Calculations on Sn2BO3Cl [No. 150] with PBEsol yield an average volume per atom of 17.6 Å³ per atom.
With PBEsol, we obtain for Al2GaB2P2N3 [No. 8] an average volume per atom of 11.3 Å³ per atom.
With PBEsol, we obtain for Ca4H7F [No. 215] an average volume per atom of 13.0 Å³ per atom.
Calculations on Ga6Cu2AsP3Te4 [No. 42] with r²SCAN yield an average volume per atom of 23.9 Å³ per atom.
With SevenNet-0 (machine-learned potential), we obtain for VTa3Ti4N4 [No. 107] an average volume per atom of 12.8 Å³ per atom.
With HSE06, we obtain for BeCdSn2As4 [I-4] an average volume per atom of 25.1 Å³ per atom.
Calculations on AlAg2Co3 [No. 12] with EAM (force field) yield an average volume per atom of 14.2 Å³ per atom.
Calculations on B1 ScN with LDA yield an average volume per atom of 10.8 Å³ per atom. In the lab, it shows a volume of 10.94 Å³/atom (diffraction).